[DFT (r2SCAN)] orthorhombic Sr2Si [Pnma], element: H: average binding energy E_b of H in the voids of the host lattice = 0.19 eV per atom, volume increase of the H-filled structure relative to the unfilled host = -1.6 %, hydrogen uptake in atoms per formula unit = 1, decomposition energy after filling with hydrogen (negative if stable) = 164 meV atom⁻¹, absolute value of the volume change per inserted hydrogen atom = 1.6 Å3
[r²SCAN+rVV10] orthorhombic TlBiOF2 [Pnma]: formation energy from the elements = -1.9 eV per atom
[DFT (PBE)] tetragonal U3BC3 [P4/nmm]: calculated density = 13.25 g/cm^3, formation energy with respect to competing phases = 10 meV atom⁻¹, cohesive energy = 7.21 eV per atom, density of states at the Fermi energy = 1.41 per eV per atom
[r²SCAN+D4] monoclinic SiHI2F [P2_1/m]: formation energy from the elements = -1.0 eV per atom
[r²SCAN+rVV10] tetragonal CaCuN [P4/mmm]: bulk modulus K = 104 GPa
[hybrid DFT (HSE06)] tetragonal CsK2AgO2 [I4/mmm]: formation energy from the elements = -0.9 eV per atom
[HSE06+D3] monoclinic RbOH·H2O [P2_1]: theoretical VBM–CBM gap = 6.1 eV
[DFT (r2SCAN)] tetragonal K2BiTaO6 [P4/mbm]: formation energy from the elements = -2.1 eV per atom
[hybrid DFT (HSE06)] cubic cesium iodide [Fm-3m]: theoretical minimum direct band gap = 4.84 eV, calculated density = 3.58 g/cm^3 [experiment: CsI (B2 (CsCl-type), Pm-3m): band gap 6.3 eV; CsI (Pm-3m): density 4.5 g/cm³ (Na-activated phosphor)]
[r²SCAN+rVV10] cubic Ba3AsI3: formation energy from the elements = -1.8 eV per atom
[DFT (r2SCAN)] tetragonal W4CoOs(101) slab [I422], no spin: surface energy γ = 3.3 J m⁻²
[DFT (PBE)] hexagonal Zr4C3S [P6_3/mmc]: total magnetic moment per atom = 0.0 μ_B/atom
[DFT (r2SCAN)] T-phase bismuth ferrite: average volume per atom = 13 A^3/atom [experiment: BiFeO3 (R3c): volume 12.48 Å³/atom (diffraction)]
[DFT (PBE)] Cd2AuGaO4 [P-3m1]: theoretical VBM–CBM gap = 0.0 eV
[DFT (r2SCAN)] rhombohedral Co4Ni3Pt [R-3m]: average volume per atom = 11 A^3/atom
[r²SCAN+U+rVV10] tetragonal CsMnCl4 [P4/mbm]: max. atomic moment = 3.81 Bohr magnetons, spontaneous magnetization = 0.00 T, energy gain of the FM state over the most stable alternative spin configuration = -4 meV per magnetic atom
[r²SCAN+U] tetragonal Cd2VO4 [P4_2/ncm]: average volume per atom = 12 A^3/atom
[hybrid DFT (HSE06)] sinhalite (MgAlBO4): theoretical VBM–CBM gap = 8.2 eV
[r²SCAN+U] Rb2HgCrF4 [I4/mmm]: theoretical minimum direct band gap = 2.53 eV
[PBEsol against the same mixture] hexagonal TiMoB4 [P6/mmm], compare: mixture: PBEsol energy relative to the mixture of competing phases = 56 meV atom⁻¹
[DFT (r2SCAN)] EuSiF6 [R-3]: calculated density = 4.47 g/cm^3, formation energy with respect to competing phases = 35 meV atom⁻¹, cohesive energy = 5.23 eV per atom
[DFT (PBE)] tetragonal ZrBeSi2 [P4/nmm]: formation energy from the elements = -0.5 eV per atom
[DFT (PBE)] orthorhombic Cs2Pd3S4 [Fmmm]: average volume per atom = 28 A^3/atom [experiment: Cs2Pd3S4 (C2/m): volume 25.94 Å³/atom (diffraction)]
[DFT (r2SCAN)] orthorhombic CsPbSb [Imm2]: total magnetic moment per atom = 0.0 μ_B/atom
[r²SCAN+D4] orthorhombic bismuth chloride [Pca2_1]: average volume per atom = 29 A^3/atom [experiment: BiCl3 (Pna21): volume 27.58 Å³/atom (diffraction)]
[hybrid DFT (HSE06)] rhombohedral Li4Cr3MoO8 [R-3m]: average volume per atom = 9 A^3/atom
[r²SCAN+U] orthorhombic iron oxychloride [Pmn2_1]: theoretical VBM–CBM gap = 2.1 eV [experiment: FeOCl (Pmmn): band gap 1.9 eV]
[Slack's formula on r²SCAN's elastic constants] AgAsO3 [R-3]: κ_lat at 300 K from Slack's equation = 0.9 W m-1 K-1
[DFT (r2SCAN)] rhombohedral Zr2CN [R-3m]: average volume per atom = 13 A^3/atom
[r²SCAN+rVV10] ZrBr [P-3m1]: formation energy from the elements = -1.1 eV per atom
[r²SCAN+U+rVV10] Ag2TiCl6 [P42/mnm]: calculated density = 3.73 g/cm^3, formation energy with respect to competing phases = 20 meV atom⁻¹
[r²SCAN+U] rhombohedral K2Mn3F12 [R-3m]: average volume per atom = 15 A^3/atom